Computed values

AuBr (P42/ncm), -4.5% uniaxial strain along [100], other dimensions held | PBE+D3(BJ) | average nearest-neighbor distance ⟨dNN⟩: 2.492 angstrom | shortest Br–neighbor distance in the first coordination shell: 2.492 angstrom | first-shell Br bond distance (max.): 2.492 angstrom
tetragonal Pb₃Zn (I4/mmm, no. 139) | MACE-MPA-0 (machine-learned potential) | volume: 28.6 Å³ per atom
SSeTe₂Ti₂, free-standing 2D crystal, biaxial strain ε∥ = +1% | LDA | average nearest-neighbor distance ⟨dNN⟩: 2.533 angstrom | thickness between the outermost atoms: 3.663 angstrom | shortest Ti–neighbor distance in the first coordination shell: 2.392 angstrom | first-shell Ti bond distance (max.): 2.749 angstrom
cubic AgAuZn₂ (Fm3̄m, no. 225), (001) plane strained biaxially by +1.6% | PBE | volume: 16.2 Å³ per atom [expt.: unstrained AgAuZn2 (Fm-3m): volume 15.60 Å³/atom (diffraction)]
tetragonal AlFH₂ (P4/mmm, no. 123) | r²SCAN | volume: 10.2 Å³ per atom
hexagonal lithium zinc antimonide | GW (G0W0 from PBE) | theoretical direct band gap: 0.769 eV
monoclinic AlGa₂Sb₃ (C2/m, no. 12), (001) plane strained biaxially by -1% | PBEsol | volume: 22.3 Å³ per atom
B2 CuZr | PBE | electronic density of states near the Fermi level (within about 0.2 eV): 1.364 states/eV per atom | Fermi-surface average of vF: 2.973 10⁵ m/s
orthorhombic GeSi₇ (Pmm2, no. 25), P = 4 GPa | PBEsol | minimum optical phonon frequency ω_min at the Γ point (imaginary modes negative): 94.43 cm^-1
rhombohedral AsBPTl (R3m, no. 160) | PBE (remark: doubtful: it includes the strain energy of another functional's geometry) | formation energy per atom: 0.35 eV/atom
Hf3Mo3Sn2 (R32), +1.2% biaxial strain in the (11-20) plane | PBEsol | theoretical Eg: 0.00 eV
monoclinic HfO₈Ti₂Zr (Pm, no. 6), uniaxial strain ∥ [001]: -1% | PBEsol | unit-cell parameter a: 6.264 angstrom | unit-cell edge length b: 3.898 angstrom | c-axis lattice parameter: 9.165 angstrom | density ρ: 3.662 g/cm3 | average nearest-neighbor distance ⟨dNN⟩: 1.884 angstrom | shortest Zr–neighbor distance in the first coordination shell: 1.963 angstrom
27R-silicon carbide (R3m, no. 160), uniaxial strain ∥ [112̄0]: +1.6% | GFN1-xTB (tight binding) | theoretical Eg: 2.25 eV [expt.: unstrained SiC (4H, P63mc): band gap 3.26 eV (indirect)]
marcasite iron ditelluride, -3% axial strain along [010] at fixed cross-section | PET-OMat-S (machine-learned potential) | minimum optical phonon frequency ω_min at the Γ point (imaginary modes negative): 103.2 cm^-1
TaWSSe3 (P3m1) | PBE+D3(BJ) | volume: 19.9 Å³ per atom
cubic AlBiO₃ | PBEsol+D3 | volume: 10.6 Å³ per atom
RuW2NbO8 (Cmmm) | PBEsol | volume: 11.0 Å³ per atom
Pt3Ni3Sn2 (P-4m2), -2.4% uniaxial strain along [110] | PBEsol (remark: doubtful) | electronic density of states near the Fermi level (within about 0.2 eV): 0.384 states/eV per atom
monoclinic Cd₂GeN₄Si (P2₁, no. 4) | r2SCAN+rVV10 | theoretical direct band gap: 2.126 eV
In2Si2O7 (C2/m), +1.5% biaxial strain in the (100) plane | HSE06@PBE | theoretical Eg: 4.81 eV
zinc-blende gallium antimonide (F4̄3m, no. 216) | PBEsol | empirically predicted hardness HV: 4.666 GPa | longitudinal sound speed in the polycrystalline material: 4.088 km/s | polycrystalline shear wave velocity: 2.356 km/s | elastic Debye temperature θD: 254.8 K [expt.: Knoop hardness 450 kgf/mm² (300 K), longitudinal speed of sound 4.26 km/s (298 K), transverse speed of sound 2.52 km/s, Debye temperature 269 K (cubic, 300 K)]
Ag2ClI (Amm2) | LDA | volume: 22.6 Å³ per atom
monoclinic GaInN₃Y (C2/m, no. 12) | PBEsol | hole conductivity effective mass (directional harmonic mean): 0.658 m_e
monoclinic Ge₄O₁₂TiZr (C2, no. 5), shear strain of +3.6% between the [001] and [010] directions | PBE (remark: doubtful) | shortest Ge–neighbor distance in the first coordination shell: 1.760 angstrom
Fe6CoNi (Amm2) | EAM (force field) | volume: 11.6 Å³ per atom
monoclinic F₆NiO₃V₂ (Cc, no. 9) | PBE+U | unit-cell parameter a: 9.235 angstrom | unit-cell edge length b: 5.317 angstrom | c-axis lattice parameter: 13.32 angstrom | β (conventional cell): 90.60 deg
monoclinic Ta₇Ti (P2/m, no. 10) | r²SCAN | electronic density of states near the Fermi level (within about 0.2 eV): 1.387 states/eV per atom
cubic AuNb₃ (Pm3̄n, no. 223) | PET-OMat-S (machine-learned potential) | volume: 18.0 Å³ per atom [expt.: volume 17.66 Å³/atom (diffraction)]
tetragonal CMoSi (I4mm, no. 107) | PBEsol | electronic density of states near the Fermi level (within about 0.2 eV): 0.403 states/eV per atom | Fermi-surface average of vF: 4.804 10⁵ m/s
AgCuSc2S4 (I-4) | MACE-MPA-0 (machine-learned potential) | formation energy per atom: -1.12 eV/atom
orthorhombic GaN₃ScY (Imm2, no. 44) | r²SCAN | formation energy per atom: -1.32 eV/atom
monoclinic Al₅Co₃ (Pm, no. 6) | PBEsol | shortest Al–neighbor distance in the first coordination shell: 2.361 angstrom | first-shell Al bond distance (max.): 2.879 angstrom